When ZnFeC₂O₆ (space group R3̄, no. 148) is calculated with PBE, the volume is 10 Å³/atom. When Ba2SnTiO6 (space group P4/mmm) is calculated with PBEsol, the volume is 13 Å³/atom. When KC (space group Immm) is calculated with PBE+D3, the volume is 26 Å³/atom. Experiment gives KC (C2/m) a volume of 32.07 Å³/atom (diffraction). We ran PBE on LaBiGa₂O₆ (space group P4/mmm, no. 123) (under an applied pressure of 2.5 GPa) and found that its volume is 12 Å³/atom. When Ag2Se (space group I4/mmm) (+1% biaxial strain in the (001) plane) is calculated with PET-OMat-S (machine-learned potential), the volume is 22 Å³/atom. Experiment gives unstrained Ag2Se (P212121) a volume of 19.80 Å³/atom (diffraction). When BaSr2Sn3O6 (space group C2) is calculated with PET-OMat-S (machine-learned potential), the volume is 19 Å³/atom. When In3GaSe3S (space group P3m1) (+2% biaxial strain in the (0001) plane) is calculated with MACE-MPA-0+D3(BJ) (machine-learned potential), the volume is 29 Å³/atom. When alpha-germanium selenide (space group Pnma, no. 62) (biaxial ε_∥ = -2.4%, (100) plane) is calculated with LDA, the volume is 20 Å³/atom. Experiment gives unstrained GeSe (Pnma) a volume of 22.91 Å³/atom (diffraction). When dinickel germanide (space group P6₃/mmc, no. 194) is calculated with PBE, the volume is 12 Å³/atom. When LiI (space group Fm-3m) (at 1 GPa) is calculated with PET-OMat-S (machine-learned potential), the volume is 26 Å³/atom. As measured, LiI (Fm-3m) at ambient pressure has a volume of 27.00 Å³/atom (diffraction). When HfMoN2 (space group P-6m2) (+1% biaxial strain in the (0001) plane) is calculated with PET-MAD-S 1.6 (machine-learned potential), the volume is 11 Å³/atom. We ran PBE on VCo3N (space group Pm-3m) and found that its volume is 11 Å³/atom. We ran PBE on B₃Al₃As₃Bi₂Sb (space group Cm, no. 8) and found that its volume is 22 Å³/atom. When zinc-blende CdSe (space group F-43m) (-1% biaxial strain in the (001) plane) is calculated with PBE, the volume is 30 Å³/atom. In the lab, unstrained CdSe (P63mc) shows a volume of 28.05 Å³/atom (diffraction). We ran EAM (force field) on Fe₂PdNi (space group P4/mmm, no. 123) (remark: doubtful: it relaxed to a cell whose proportions differ from the given one's by over 8%) and found that its volume is 12 Å³/atom. When MgLaYO₄ (space group I4mm, no. 107) is calculated with PBEsol, the volume is 13 Å³/atom. We ran r2SCAN+D3(BJ) on tellurium (space group Pm3̄m, no. 221) and found that its volume is 32 Å³/atom. In experiments on Te (P3121), the volume is 33.99 Å³/atom (diffraction). When MoRu₂Al (space group Fm3̄m, no. 225) is calculated with optB88-vdW, the volume is 14 Å³/atom. We ran r2SCAN on Ge₅Si (space group I4̄m2, no. 119) and found that its volume is 22 Å³/atom. We ran PBE on CuPdNiSn (space group F4̄3m, no. 216) and found that its volume is 15 Å³/atom. When ScCu₂GaO₄ (space group P2/m, no. 10) is calculated with PBE, the volume is 12 Å³/atom. When 4H-SiC (space group P63mc) (+3% biaxial strain in the (0001) plane) is calculated with PBEsol+D3, the volume is 11 Å³/atom. In the lab, unstrained SiC (R3m) shows a volume of 10.33 Å³/atom (diffraction). When PZT 50/50 (space group I4/m, no. 87) (biaxial ε_∥ = +3%, (001) plane) is calculated with LDA, the volume is 13 Å³/atom. We ran r2SCAN on hcp iridium and found that its volume is 14 Å³/atom. In experiments on Ir (Fm-3m), the volume is 14.15 Å³/atom (diffraction). When Sn2Ge3Si3 (space group Pm) is calculated with PBE, the volume is 25 Å³/atom. When Cr3ZnFe8O16 (space group P-4m2) is calculated with PBE+U, the volume is 11 Å³/atom. When W2CoNi (space group Fm-3m) (at 6 GPa) is calculated with PBEsol (remark: doubtful), the volume is 13 Å³/atom. We ran PBE on ZrGeH2 (space group Pmm2) and found that its volume is 13 Å³/atom. When W₃MoS₅Se₃ (space group Pm, no. 6) is calculated with PBE+D3(BJ), the volume is 18 Å³/atom. We ran PBEsol on In₃P₂Sb (space group Imm2, no. 44) and found that its volume is 28 Å³/atom. We ran rVV10 on GaB2Sb2P (space group Amm2) and found that its volume is 21 Å³/atom. We ran PBEsol on Hf₃Ru₃BiAsP (space group P6̄, no. 174) (under an applied pressure of 10 GPa) and found that its volume is 16 Å³/atom.